{"formula": "ordered Mg0.25Zn0.75O", "sg": "Cm", "case": "(010) slab, 4.9 Å thick", "xc": "DFT (PBEsol)", "ionization energy [eV]": 5.8}
{"formula": "HfTa", "sg": "R-3m", "case": "(11-20) slab, 6.1 Å thick", "xc": "DFT (PBEsol)", "surface energy σ [J/m2]": 2.0}
{"formula": "ZnSnSb2", "case": "(001) film, about 14 Å thick", "xc": "hybrid DFT (HSE06)", "remark": "doubtful: this k-mesh is coarse for a metal", "WF [eV]": 4.7}
{"formula": "O4RuV", "sg": "Cmmm", "case": "(010) slab, 6.6 Å thick", "xc": "DFT-LDA", "⟨d_NN⟩ [angstrom]": 1.822, "film thickness t from the outermost nuclear positions [angstrom]": 6.437, "shortest nearest-neighbor distance [angstrom]": 1.701}
{"formula": "hafnia (HfO2)", "sg": "Pca21", "case": "(100) slab, 10.4 Å thick", "xc": "RPBE", "remark": "doubtful: it includes the strain energy of another functional's geometry", "surface energy σ [J/m2]": 0.8}
{"formula": "low cristobalite (silica)", "xc": "DFT-LDA", "cell volume per atom [Å^3/atom]": 13, "expt.": "volume = 14.27 Å³/atom (diffraction)"}
{"formula": "C3Si2", "sg": "R3m", "case": "As atom occupying a Si lattice site (AsSi) (site 2 of 4), sublattice concentration 1/28", "xc": "TPSS", "calculated E_gap (HOMO-LUMO) [eV]": 0.000}
{"formula": "niobium (Nb)", "case": "thin (110)-oriented layer, approx. thickness 12 Å, Mn instead of the outermost Nb", "xc": "DFT (PBE)", "⟨d_NN⟩ [angstrom]": 2.669, "distance between the outermost atomic planes [angstrom]": 8.728, "nearest-neighbour distance from a substitution site to the rest of the slab [angstrom]": 2.622}
{"formula": "cubic Laves phase Be2Cu", "xc": "DFT (PBE)", "N(E) within ~0.4 eV of E_F [states/eV per atom]": 0.186}
{"formula": "CN2Nb2Ta", "sg": "Immm", "case": "(010) slab, 6.6 Å thick", "xc": "r2SCAN+rVV10", "remark": "doubtful: it includes the strain energy of another functional's geometry", "surface energy σ [J/m2]": 1.8}
{"formula": "silver selenide (Ag2Se)", "sg": "Cmcm", "case": "(100) slab, 9.2 Å thick", "xc": "DFT (PBEsol)", "EA [eV]": 4.2}
{"formula": "ordered Hf0.2Zr0.8N", "sg": "I4/m", "case": "neutral N interstitial (N(i)), 30-atom host supercell, chemical potentials taken from the elemental phases", "xc": "DFT (PBEsol)", "ΔE_f [eV]": 2.7}